compound; space group; system; functional; remark; result; observed
trigonal LaGe2SbTe5; P3m1; -; rev-vdW-DF2; -; energy of formation -0.47 eV per atom; -
orthorhombic Ga2InN2Sb; Imm2; -; GGA-PBE; doubtful: it includes the strain energy of another functional's geometry; energy of formation 0.02 eV per atom; -
ordered W0.5Mo0.5Te2; -; two-dimensional structure, ε_biax = +1.6% in plane; PW91; -; "hole mass (harmonic mean over directions) 0.504 m_e; energy relative to the unstrained cell 5.461 meV/atom; mean in-plane stress, positive in tension 1.564 N/m"; -
monoclinic Y2GeSiO7; Cm; -1.5% [001] uniaxial strain; GGA-PBE; -; computed smallest direct gap 4.394 eV; -
cubic GaPtAg2; F-43m; -; SevenNet-0 (machine-learned potential); without LO-TO splitting; top optical phonon 147 cm⁻¹; -
Ga3AlN4; C2/m; on the lattice of Sc3AlN4; HSE; -; computed band gap 1.30 eV; Ga3AlN4 (alloy, P63mc): band gap = 3.95 eV (film, 106 nm, 300 K, spectroscopic ellipsometry)
tetragonal SnMn3O; P-4m2; -; PBE+U; -; computed band gap 0.00 eV; -
trigonal ZnHgCdTe3; P3m1; -3.6% biaxial (0001) strain at constant perpendicular cell length; PET-MAD-S 1.6 (machine-learned potential); -; "energy relative to the unstrained cell 27.06 meV/atom; mean in-plane stress, positive in tension -3.944 GPa"; -
MgCd3S2Te2; P3m1; on the lattice of MgZn3S2Te2; GGA-PBEsol; -; hole mass (harmonic mean over directions) 0.218 m_e; -
HfSiO4; I41/amd; +1.5% shear strain between [110] and [001]; HSE06@PBE; -; computed band gap 7.46 eV; unstrained HfSiO4 (amorphous): band gap = 6.0 eV
SiGe; Ama2; -; DFT-LDA; -; computed smallest direct gap 0.463 eV; -
BaPbZr2O6; P4/mmm; +1% biaxial strain in the (001) plane; LAK; doubtful; mean electron mass 0.88 electron masses; -
tetragonal Ni2SeO; P4/mmm; -; PW91; doubtful; volume 13.0 Å³ per atom; -
monoclinic CrFeSi2; P2_1; -; GGA-PBEsol; -; "density of states within about 0.2 eV of the Fermi level 0.919 states/eV per atom; spin polarisation near the Fermi level 4.62 %; largest spin moment on one atom 0.403 μB"; -
MnP-type NiSi; -; -; GGA-PBE; -; "density 5.896 g/cm³; mean distance to the nearest neighbour 2.288 Å; lattice constant a 5.197 Å; lattice constant b 3.341 Å; lattice constant c 5.631 Å; shortest distance from Ni to another atom 2.288 Å"; density = 5.86 g/cm³ (B31 (MnP type)), a = 5.175, b = 3.332, c = 5.609 Å (diffraction, on the paper's own axes)
In3GaSe4; Cm; +2.4% uniaxial strain along [010]; PET-OMat-S+D3(BJ) (machine-learned potential); -; lowest optical phonon at the zone centre (negative if imaginary) 38.40 cm⁻¹; -